Task: estimate the r2SCAN result for intermetallic Fe$_{2}$Ni$_{2}$OsIr$_{7}$ [Cmm2, #35].
Answer: net moment 0.61 μB per atom

Q: What does SevenNet-l3i5 (machine-learned potential) give for ReMoO6 [P4/mmm]?
A: The shear modulus (Hill average) is 107.1 GPa, the Young's modulus (Hill average) is 275.0 GPa, the elastic constant C11 is 574.1 GPa, the elastic constant C12 is 43.83 GPa, the elastic constant C13 is 37.34 GPa and the elastic constant C33 is 520.5 GPa.

Task: estimate the r2SCAN result for Ag2PdAl3 [P3m1].
Answer: volume 16.0 Å³ per atom

Q: What does PBEsol give for yttrium copper arsenide (Y$_{2}$Cu$_{4}$As$_{5}$) [I4/mmm, #139] (under uniaxial strain of +1.6% in the [110] direction)?
A: The density of states within about 0.4 eV of the Fermi level is 0.303 states/eV per atom, the energy relative to the unstrained cell is 1.700 meV/atom and the uniaxial stress, positive in tension is 1.827 GPa.

Task: estimate the r2SCAN+rVV10 result for TaSn$_{2}$S$_{2}$Se$_{4}$ [P3m1, #156].
Answer: volume 24.0 Å³ per atom

Q: What does PBEsol give for As$_{4}$SSe$_{5}$ [C2/m, #12]?
A: The density of states within about 0.2 eV of the Fermi level is 0.165 states/eV per atom.

Task: estimate the SCAN result for ruthenium titanium tantalum oxide (RuTiTaO$_{6}$) [P4$_{2}$nm, #102] (remark: doubtful: it includes the strain energy of another functional's geometry).
Answer: energy of formation -2.58 eV per atom

Q: What does PET-MAD-S 1.6+D3(BJ) (machine-learned potential) give for aluminum indium selenide (AlIn$_{3}$Se$_{4}$) [Cm, #8] (P1 configuration, 0% heteroatomic pairs) (remark: doubtful: a label or description may not fit the structure that was computed)?
A: The energy relative to the Cm order is 5.445 meV/atom.

Q: What does HSE06 give for Al2SiO5 [Cmcm] (on the lattice of Al2TiO5)?
A: The calculated band gap is 6.48 eV.
Experimentally, unstrained Al2SiO5 (Pnma) has a band gap of 9.1 eV (single crystal, XPS valence edge plus core-level electron energy loss onset).

Q: What does HSE12s give for BaIrO2 [Cmcm] (-1% biaxial strain in the (010) plane)?
A: The calculated band gap is 0.00 eV.

Q: What does MACE-MPA-0 (machine-learned potential) give for intermetallic Sc$_{3}$CoCu$_{2}$ [P4/mmm, #123]?
A: The shear modulus (Hill average) is 42.84 GPa, the Young's modulus (Hill average) is 110.6 GPa, the elastic constant C11 is 147.5 GPa, the elastic constant C12 is 55.32 GPa, the elastic constant C13 is 61.18 GPa and the elastic constant C33 is 142.0 GPa.

Task: estimate the HSEsol result for CrAsSe$_{4}$ [C2/m, #12] (ferromagnetic alignment).
Answer: net moment 0.35 μB per atom

Task: estimate the SevenNet-0 (machine-learned potential) result for intermetallic NiAuSn$_{6}$ [R$\bar{3}$, #148] (remark: without LO-TO splitting).
Answer: top optical phonon 176 cm⁻¹

Task: estimate the LDA result for intermetallic CrRuFe$_{2}$ [P4/mmm, #123] (remark: doubtful).
Answer: density of states within about 0.2 eV of the Fermi level 1.232 states/eV per atom, mean Fermi velocity 3.398 10⁵ m/s, spin polarisation near the Fermi level -29.65 % and largest spin moment on one atom 1.022 μB

Task: estimate the PBEsol result for RuLaSr2O6 [P-1].
Answer: largest spin moment on one atom 1.969 μB and median energy of the optical transitions 5.750 eV

Task: estimate the r2SCAN-L result for WMn2Zn [P4/mmm].
Answer: density of states within about 0.2 eV of the Fermi level 0.765 states/eV per atom, mean Fermi velocity 2.412 10⁵ m/s, spin polarisation near the Fermi level -9.12 % and largest spin moment on one atom 2.150 μB

Q: What does PBEsol give for cerium silver gold silicide (Ce$_{2}$AgAuSi$_{2}$) [P3m1, #156] (under uniaxial strain of -3% in the [1$\bar{1}$00] direction)?
A: The lattice constant a is 4.229 Å, the lattice constant c is 8.023 Å, the density is 8.433 g/cm³, the mean distance to the nearest neighbour is 2.666 Å, the shortest distance from Au to its first shell of neighbours is 2.448 Å and the longest distance from Au to its first shell of neighbours is 2.472 Å.

Task: estimate the PBEsol result for zirconium molybdenum carbide (Zr$_{3}$MoC$_{4}$) [R$\bar{3}$m, #166].
Answer: elastic constant C33 480.1 GPa, elastic constant C44 203.9 GPa, Poisson's ratio (Hill average) 0.219, longitudinal speed of sound in a polycrystal 8.391 km/s, transverse speed of sound in a polycrystal 5.034 km/s and elastic Debye temperature 724.7 K

Task: estimate the MGGAC result for Cs$_{4}$Sr$_{2}$Cl$_{4}$IBr$_{3}$ [Amm2, #38] (remark: doubtful).
Answer: reflectance at 589 nm 5.461 %, refractive index at 589 nm 1.610, extinction coefficient at 589 nm 0.000 and extinction coefficient at 193 nm 0.102

Q: What does r2SCAN+D3(BJ) give for Bi$_{7}$SbSe$_{12}$ [Pm, #6]?
A: The mean distance from the Se site to its first shell of neighbours is 2.921 Å.

Q: What does r2SCAN give for HP-clinoenstatite magnesium metasilicate (+2% biaxial strain parallel to (100))?
A: The median energy of the optical transitions is 13.45 eV, the energy relative to the unstrained cell is 4.907 meV/atom and the mean in-plane stress, positive in tension is 3.731 GPa.

Task: estimate the MACE-MPA-0 (machine-learned potential) result for In$_{5}$GaP$_{5}$Sb [Pmm2, #25].
Answer: bulk modulus 62 GPa

Q: What does r2SCAN give for intermetallic MnPtRh$_{2}$ [P4/mmm, #123] (2.5 GPa)?
A: The density of states within about 0.2 eV of the Fermi level is 1.151 states/eV per atom, the mean Fermi velocity is 3.531 10⁵ m/s, the spin polarisation near the Fermi level is 31.01 % and the largest spin moment on one atom is 3.960 μB.

Task: estimate the r2SCAN result for GdCuO3 [R-3c].
Answer: energy of formation -2.21 eV per atom

Q: What does GAM give for indium gallium sulfide (InGaS$_{3}$) [P6$_{1}$, #169] (1.5 GPa)?
A: The mean electron mass is 0.27 electron masses.

Q: What does revPBE0 give for SiGeSb$_{2}$Se$_{6}$ [R3, #146]?
A: The calculated band gap is 1.64 eV.

Q: What does LDA give for manganese indium silicide (Mn$_{3}$In$_{2}$Si) [Cmmm, #65]?
A: The density of states within about 0.2 eV of the Fermi level is 0.805 states/eV per atom and the spin polarisation near the Fermi level is -45.64 %.

Task: estimate the MACE-MPA-0 (machine-learned potential) result for Al$_{7}$P$_{4}$As$_{3}$ [R3m, #160].
Answer: elastic constant C44 35.34 GPa, Poisson's ratio (Hill average) 0.308, Vickers hardness (empirical estimate) 6.022 GPa, longitudinal speed of sound in a polycrystal 7.004 km/s, transverse speed of sound in a polycrystal 3.692 km/s and elastic Debye temperature 440.0 K

Task: estimate the PBEsol result for chromium sulfide (Cr$_{3}$S$_{4}$) [R$\bar{3}$, #148] (4 GPa).
Answer: density of states within about 0.4 eV of the Fermi level 0.600 states/eV per atom

Task: estimate the rev-vdW-DF2 result for magnesium vanadium iodide (MgVI$_{4}$) [C2/m, #12] (ferromagnetic alignment).
Answer: lattice constant a 7.119 Å, lattice constant b 4.110 Å, lattice constant c 13.69 Å, density 4.908 g/cm³ and mean distance to the nearest neighbour 2.875 Å

Task: estimate the HSE06 result for Fr2PtF6 [Fm-3m] (on the lattice of Fr2NiF6).
Answer: mean distance to the nearest neighbour 2.237 Å and mean distance from the Pt site to its 6 nearest neighbours 1.943 Å

Task: estimate the HSE06 result for intermetallic WNb$_{5}$Al$_{2}$ [P$\bar{4}$m2, #115].
Answer: density of states within about 0.2 eV of the Fermi level 0.774 states/eV per atom